| formula | space group | system | method | remark | result | measured |
|---|---|---|---|---|---|---|
| Sc4CS3 | C2/c | - | r2SCAN | - | density 3.61 g/cm³; energy above competing phases -5 meV/atom; states at Fermi level 0.37 per eV per atom | - |
| Y3LaH6 | R-3m | - | r2SCANh | - | density 4.74 g/cm³; energy above competing phases 25 meV/atom | - |
| ScPdB | Pmmm | - | r2SCAN | - | volume 13.4 Å³/atom | - |
| antifluorite Rb2O | Fm-3m | - | the relaxation of a second structure type (r2SCAN) | - | computed change of the functional's gap to the rutile form -1.33 eV; change of volume to the rutile form 17.9 % | - |
| AgBe2InTe4 | I-4 | light: sun, lifetime: 1, gap: HSE06, bands: semilocal | HSE06, with r2SCAN's spin-orbit correction | - | computed band gap in the cell 1.41 eV | - |
| Sr2TiSiO6 | Fm-3m | - | r2SCAN+rVV10 | - | magnetic moment 0.00 μB/atom | - |
| Mn6V8MgLiK16H48 | Fm-3m | - | r2SCAN+rVV10 | - | largest atomic moment 3.56 μB; magnetisation 0.50 T; size of the spin polarisation at Fermi level 100 %; lead of parallel spins over the best other order -33 meV per magnetic atom | - |
| Sc2MnCoO6 | P31m | - | r2SCAN+U | - | density 4.59 g/cm³; energy above competing phases 66 meV/atom | - |
| Ga7Ni12GeAs4(0001) | P-6m2 | non-spin-polarized | r2SCAN | - | surface energy 1.19 J/m2 | - |
| Cr4Si3 | C2/m | - | r2SCAN | - | density 4.74 g/cm³; energy above competing phases 236 meV/atom; cohesive energy 3.98 eV/atom; states at Fermi level 0.41 per eV per atom | - |
| LaAl7V6O18 | R-3 | - | HSE06 | - | formation energy -2.84 eV/atom | - |
| BiCrTb3Nd3Te | P-6 | - | r2SCAN | - | bulk modulus 53 GPa | - |
| V3Ti2P5 | Cmcm | - | r2SCAN+rVV10 | - | formation energy -1.07 eV/atom | - |
| Ba3P2F4 | P4/mmm | - | HSE06 | - | computed band gap 0.53 eV | - |
| Pt3S2 | R-3m | - | r2SCAN+rVV10 | - | magnetic moment 0.00 μB/atom | - |
| ScAgF6(100) | Fm-3m | - | r2SCAN | - | surface energy 0.52 J/m2 | - |
| MoBO3 | R-3c | - | r2SCAN+U | - | bulk modulus 192 GPa | - |
| PtSiO4 | Imma | - | r2SCAN | - | computed least direct gap 1.55 eV | - |
| BiZn3 | P-3 | - | r2SCAN+rVV10 | - | density 8.63 g/cm³; energy above competing phases 21 meV/atom; cohesive energy 1.88 eV/atom; states at Fermi level 0.25 per eV per atom | - |
| PrZn3MnN4 | P2/m | - | r2SCAN | - | density 6.70 g/cm³; energy above competing phases 36 meV/atom; states at Fermi level 0.06 per eV per atom | - |
| ScCuO3 | R3c | - | r2SCAN | - | formation energy -2.16 eV/atom | - |
| HgFr2O2 | R-3m | - | AFQMC on cohesion (with the RPA's size correction) | - | cohesive energy by AFQMC 2.53 eV per atom; share of the cohesive energy that comes from correlation 66 % | - |
| Rh3Co2(01-13) | P-3m1 | - | r2SCAN | - | surface energy 2.18 J/m2 | - |
| WHfBaO6 | Pnma | - | r2SCAN | - | volume 16.3 Å³/atom | - |
| Fe3Mn3Si2B | P-62m | j: 0.64, double counting: fixed, bands: r2scan, kelvin: 600 | r2SCAN+DMFT at 600 K with J = 0.64 eV and a fixed double counting | - | magnetic ions' share of the states at the poorer edge of the gap by DMFT, taken as 0 if there is no gap or a wide band sets it 0.00 % | - |
| NbCo2N2 | C2/m | - | r2SCAN+rVV10 | - | largest atomic moment 1.65 μB; magnetisation 0.00 T; size of the spin polarisation at Fermi level 0.00 % | - |
| Ta2B | I4/mcm | non-spin-polarized | r2SCAN | - | volume 13.6 Å³/atom | Ta2B (I4/mcm): volume = 13.56 Å³/atom (diffraction) |
| Tc3Zr5La8O28 | R-3m | - | r2SCAN | - | bulk modulus 176 GPa | - |
| CuGaSnGeAs4 | I-4 | - | r2SCAN | - | formation energy -0.17 eV/atom | - |
| Mo3V2N6 | P63/mcm | - | r2SCAN | - | volume 10.1 Å³/atom | - |
| Cr3C2 | Pnma | no spin | r2SCAN | - | density 6.93 g/cm³; cohesive energy 5.11 eV/atom; states at Fermi level 0.656 per eV per atom | Cr3C2 (orthorhombic, Pnma): density = 6.68 g/cm³ (theoretical density), cohesive energy = 5.67 eV per atom (atomization energy from thermochemical data at 298 K) |
| LiV2Co2Pd7 | P4/mmm | - | PBEsol | the magnetic order is undecided | largest atomic moment 1.35 μB; magnetisation 0.14 T; size of the spin polarisation at Fermi level 56 % | - |